1. tetragonal ordered AlP₀.₂₅Sb₀.₇₅ (P-4m2, #115): r²SCAN V/N 27.0 Å^3/atom
2. tetragonal Al₄N₃P (I-42m, #121), at the lattice parameters of Ga₄N₃P: HSE06 calculated min. direct gap 2.208 eV
3. Cs2PdH4 (I4/mmm): r²SCAN V/N 24.8 Å^3/atom
4. tetragonal Ga₂GeS (I-42d, #122): GAM (remark: doubtful: the gap is so narrow that the bands may be inverted) directional harmonic mean hole mass ⟨1/m_h*⟩⁻¹ 0.066 m0
5. LaYAgZn (F-43m): AM05 V/N 24.1 Å^3/atom
6. rhombohedral sodium manganese hydride (Na₃MnH₆) (R-3, #148): vdW-DF-cx max. atomic spin moment m_s 1.946 μB
7. cubic Li₂S: PET-OMAD-S (machine-learned potential) (remark: without LO-TO splitting) highest phonon wavenumber at q = 0 (without LO–TO splitting) 379 1/cm; vs experimental value: highest zone-centre phonon = 373 cm⁻¹ (powder, Raman spectroscopy)
8. monoclinic Gd₂Si₂O₇ (C2/m, #12), under 20 GPa: r²SCAN max. atomic spin moment m_s 6.894 μB
9. monoclinic lead cadmium zinc selenide (PbCd₂ZnSe₄) (Pm, #6): BEEF-vdW ΔH_f -0.54 eV atom⁻¹
10. RbBrF2 (P63/mmc): PBEsol mean electronic dielectric constant ε_∞ 2.178, isotropically averaged refractive index n(λ → ∞) 1.476, signed birefringence (n_ε − n_ω) 0.201
11. tetragonal magnesium cadmium mercury selenide (MgCdHg₂Se₄) (I-42m, #121), uniaxial [100] strain of -0.8%: PBE0 V/N 28.4 Å^3/atom
12. GaAl3N4 (Cm), -1.5% biaxial strain in the (001) plane: r²SCAN calculated min. direct gap 4.250 eV; vs experimental value: Al0.75Ga0.25N (alloy, wurtzite, P63mc): band gap = 5.25 eV (film, 300 K, deep-UV photoluminescence)